Compound; Space group; Case; Method; Mean atomic volume [Å³ per atom]; experiment
SC16 AlAs; -; -; PET-OMAD-S (machine-learned potential); 21.0; AlAs (F-43m): volume 22.67 Å³/atom (diffraction)
orthorhombic Sb2 Se3; Pnma; uniaxial strain ε = +1.5% along [010]; PBE+D3; 28.4; unstrained Sb2 Se3 (Pnma): volume 26.92 Å³/atom (diffraction)
HfTiW2Mo2; Imm2; -2% biaxial strain in the (001) plane; PBEsol; 16.9; -
trigonal Pt1 Se1 Te1; P3m1; uniaxial strain ε = +2% along [1-100]; PBE+D3(BJ); 21.9; -